| Formula | Symmetry | System | Theory | Remark | Result | expt. |
|---|---|---|---|---|---|---|
| C<sub>7</sub>H<sub>8</sub>S | P2<sub>1</sub> | (010) in-plane biaxial strain of +3.6%, no out-of-plane cell relaxation | HSE06+D3(BJ) | - | calculated bandgap 4.78 eV | - |
| LaCuGe | P-6m2 | under biaxial strain of +0.75% in the (0001) plane | DFT (r2SCAN) | - | ε<sub>zz</sub> (z normal to the (0001) plane) -0.431 % | - |
| C40 CrSi2 | P6222 | +0.5% uniaxial strain along [0001] | SevenNet-l3i5 (machine-learned potential) | - | lowest optical-branch frequency at the BZ center (negative for an imaginary mode) 122.7 cm^-1 | - |
| MgPd<sub>2</sub>O<sub>3</sub> | C2/m | - | DFT (r2SCAN) | - | mean density of states in a window of roughly ±0.4 eV centred on E<sub>F</sub> 0.300 states/eV per atom | - |
| Pd<sub>5</sub>ZnBi | P4/mmm | under biaxial strain of +3% in the (001) plane | r2SCAN+rVV10 | doubtful | mean density of states in a window of roughly ±0.2 eV centred on E<sub>F</sub> 0.547 states/eV per atom | - |
| BaHfSe<sub>3</sub> | I4/mcm | - | hybrid DFT (HSE06) | - | calculated bandgap 1.63 eV | - |
| Os<sub>2</sub>Rh<sub>5</sub>Cu | I4/mmm | - | mBEEF | doubtful: it includes the strain energy of another functional's geometry | heat of formation 0.20 eV per atom | - |
| ThCr2Ge2 | I4/mmm | at 7.5 GPa | DFT (r2SCAN) | - | calculated bandgap 0.00 eV | - |
| CuAlSSe | I212121 | +2% biaxial strain in the (010) plane | hybrid DFT (HSE06) | - | mean atomic volume 20.5 Å³/atom | - |
| Be<sub>2</sub>Zn<sub>3</sub>Se<sub>3</sub>Te<sub>2</sub> | R3m | - | DFT-PBEsol | - | mean atomic volume 22.3 Å³/atom | - |
| MgCd2HgTe4 | P3m1 | - | DFT (LDA) | - | conduction-band effective mass 0.05 m_e | - |
| Mg2CdSn3O6 | Cm | +4.5% shear strain between [100] and [010] | vdW-DF2 | doubtful | hole conductivity effective mass (directional harmonic mean) 0.924 m_e | - |
| VFeCoRh | Pmmm | - | DFT (LDA) | - | net magnetization 0.28 Bohr magnetons per atom | - |
| PbAl2SnO6 | P4/mmm | - | rSCAN | - | mean atomic volume 10.2 Å³/atom | - |
| Y<sub>2</sub>Pt<sub>5</sub>Si<sub>2</sub> | P4/mmm | - | DFT (r2SCAN) | - | heat of formation -1.18 eV per atom | - |
| Sr<sub>2</sub>ZnGeN | P2<sub>1</sub>/m | - | DFT (r2SCAN) | - | mean atomic volume 23.3 Å³/atom | - |
| Co<sub>2</sub>AlPb<sub>2</sub> | P-3m1 | - | DFT (LDA) | - | mean density of states in a window of roughly ±0.2 eV centred on E<sub>F</sub> 0.890 states/eV per atom; Voigt–Reuss–Hill shear modulus 21.06 GPa; Young's modulus E in the Hill approximation 56.93 GPa; elastic modulus C<sub>11</sub> 157.8 GPa; elastic modulus C<sub>12</sub> 65.86 GPa; elastic modulus C<sub>13</sub> 42.32 GPa | - |
| Sc<sub>6</sub>ZnS<sub>2</sub> | P-62c | - | WC | - | mean density of states in a window of roughly ±0.4 eV centred on E<sub>F</sub> 1.123 states/eV per atom | - |
| Al4Te4BrClI2 | P1 | - | LAK | doubtful: it includes the strain energy of another functional's geometry | heat of formation -0.85 eV per atom | - |
| WHf<sub>2</sub>S<sub>4</sub>Se<sub>2</sub> | P3m1 | - | MACE-MPA-0 (machine-learned potential) | doubtful: it includes the strain energy of another functional's geometry | heat of formation -1.08 eV per atom | - |
| AgIn<sub>2</sub>Sb | P4/mmm | - | DFT (r2SCAN) | - | heat of formation 0.09 eV per atom | - |
| Cs<sub>2</sub>SiS<sub>3</sub> | C2/m | uniaxial strain ∥ [100]: +3%, transverse dimensions constant | DFT-PBEsol | - | hole conductivity effective mass (directional harmonic mean) 1.960 m_e; energy relative to the unstrained structure 2.285 meV atom⁻¹; axial stress under uniaxial loading (tensile positive) 0.776 GPa | - |
| Y<sub>3</sub>AgPd<sub>2</sub>Si<sub>2</sub>Ge | Amm2 | +2% [100] uniaxial strain | DFT (r2SCAN) | - | mean density of states in a window of roughly ±0.2 eV centred on E<sub>F</sub> 0.537 states/eV per atom; energy relative to the unstrained structure 2.246 meV atom⁻¹; axial stress under uniaxial loading (tensile positive) 1.827 GPa | - |
| HfZr3Si2Ge2 | Pm | - | LAK | - | mean density of states in a window of roughly ±0.2 eV centred on E<sub>F</sub> 0.229 states/eV per atom | - |
| Cu<sub>6</sub>V<sub>2</sub>S<sub>4</sub>TeSe<sub>3</sub> | Cm | (001) in-plane biaxial strain of +1%, no out-of-plane cell relaxation | DFT-PBEsol | - | hole conductivity effective mass (directional harmonic mean) 0.534 m_e; energy relative to the unstrained structure 1.083 meV atom⁻¹; average in-plane stress (tensile positive) 0.963 GPa | - |
| TiNb<sub>3</sub>CN<sub>3</sub> | P3m1 | -3.6% [11-20] uniaxial strain | DFT (r2SCAN) | - | average transverse strain 1.060 % | - |
| ZrSnSSe<sub>3</sub> | - | isolated sheet, uniaxial strain of -1% in the sheet plane, transverse to the shortest primitive vector | DFT-PBEsol | - | work function Φ 5.85 eV | - |
| stannite Cu2CdSnSe4 | I-42m | -1% uniaxial strain along [100] | vdW-DF | - | calculated bandgap 0.00 eV | unstrained Cu2CdSnSe4 (tetragonal, I-42m): band gap 0.89 eV |
| Zr4O2SbS | P-6m2 | - | DFT (LDA) | - | mean density of states in a window of roughly ±0.2 eV centred on E<sub>F</sub> 0.507 states/eV per atom | - |
| NiTiO<sub>3</sub> | R32 | - | DFT (r2SCAN) | not the ground state | net magnetization 0.40 Bohr magnetons per atom | NiTiO3 (R-3): saturation moment per atom 0.446 μB (in a saturating field, 1.5 K, pulsed-field magnetisation) |
| Ta3SnC4 | Pm | - | DFT (r2SCAN) | - | mean first-shell distance ⟨R⟩ for the Ta site 2.172 Å | - |
| ScAgSe<sub>2</sub> | P-3m1 | under biaxial strain of +2.25% in the (10-10) plane | mBJ | - | hole conductivity effective mass (directional harmonic mean) 0.352 m_e | - |